DFT results

compound  symmetry  case  functional  remark  highest phonon wavenumber at q = 0 (without LO–TO splitting) [cm⁻¹]  experimental value
Mg2SiO4  P-3m1  +2% biaxial strain in the (0001) plane  r2SCAN  without LO-TO splitting  977  unstrained Mg2SiO4 (spinel, Fd-3m): highest zone-centre phonon 837 cm⁻¹ (powder, micro-Raman)
CdIn₄Sb₄S  R3m  -  r2SCAN  without LO-TO splitting  293  -
Cs2PdClBr3  Amm2  -  SevenNet-0 (machine-learned potential)  without LO-TO splitting  278  -
InAl5P6  R3  on the lattice of InGa5P6  PBEsol  without LO-TO splitting  447  -
TiS₂  P4₂/mnm  at a pressure of 4 GPa  GFN1-xTB (tight binding)  doubtful: it relaxed to a cell whose proportions differ from the given one's by over 8%; without LO-TO splitting  405  -
KTaAs2  I-42d  +1.6% biaxial strain in the (001) plane, other dimensions held  PET-OMat-S (machine-learned potential)  without LO-TO splitting  283  -
In₄AlAsP₄  R3m  -  PET-MAD-S 1.6+D3(BJ) (machine-learned potential)  without LO-TO splitting  443  -
Ag2AuCu  P4/mmm  -  PBEsol  without LO-TO splitting  202  -